Mg2ZnO3 in P-6m2 was studied in HSE06, where its calculated VBM–CBM gap equals 3.62 eV. Within r2SCAN, tetragonal BiAgFr2Br2Cl4 in I4/mmm is found to have an electron effective mass m* of 0.35 m_0. Bi2Se2Te in Immm was studied in r2SCAN, where its ΔHf equals -0.29 eV atom⁻¹. Experimentally, Bi2Se2Te (R-3m) has a formation enthalpy of -128 kJ/mol. Within HSE06, Sm2ZnAl in Cmmm is found to have a near-Fermi-level density of states (DOS, window half-width ≈ 0.4 eV) of 0.936 states/eV per atom, a spin polarization near EF of 44.77 % and a largest atomic spin magnetic moment of 5.521 μ_B. Within r2SCAN, orthorhombic In2AlCo6Zr3 in Immm is found to have an average volume per atom of 14.8 A^3/atom. monoclinic ordered AgScS1.5Se0.5 in C2 was studied in TPSSh, where its calculated VBM–CBM gap equals 2.44 eV. Within HSE12, CrRh in P4/mmm is found to have a C13 of 180.3 GPa, a C33 of 528.4 GPa, a C44 of 191.2 GPa, a Poisson's ratio from the Hill-averaged bulk and shear moduli of 0.252, a longitudinal acoustic velocity (polycrystalline average) of 7.208 km s⁻¹ and a transverse elastic wave velocity in the polycrystal of 4.149 km s⁻¹. Within HSE06, tetragonal Fe2Pb2OS2F2 in I4/mmm (on the lattice of Ba2Fe2OS2F2) is found to have a largest atomic spin magnetic moment of 3.530 μ_B. Within r2SCAN, tetragonal Au4ZrMg2Ge in P4/mmm is found to have a ΔHf of -0.40 eV atom⁻¹. orthorhombic PtBaO3 in Cmcm was studied in r2SCAN+D3(BJ)-ATM, where its calculated VBM–CBM gap equals 1.06 eV. Within PET-OMat-S (machine-learned potential), tetragonal AlPt4 in I4/m is found to have an ω_max(Γ) of the simulation cell of 242.9 cm⁻¹. tetragonal AlGa3Ca in I4mm was studied in r2SCAN, where its ΔHf equals -0.37 eV atom⁻¹. rhombohedral InK3Cl6 in R-3 was studied in r2SCAN, where its average volume per atom equals 30.9 A^3/atom. Measurements on InK3Cl6 (P21/c) find a volume of 27.65 Å³/atom (295 K, diffraction). monoclinic ordered MgS0.6Se0.4 in Cm was studied in LDA, where its calculated VBM–CBM gap equals 2.77 eV. HIrS2 in R3m was studied in LDA (remark: doubtful: it includes the strain energy of another functional's geometry), where its ΔHf equals -0.44 eV atom⁻¹. Within PET-OMat-S+D3(BJ) (machine-learned potential), orthorhombic Mg2BaSeS2 in Immm is found to have a lowest Γ-point phonon frequency excluding acoustic modes (imaginary reported as negative) of 57.00 cm⁻¹.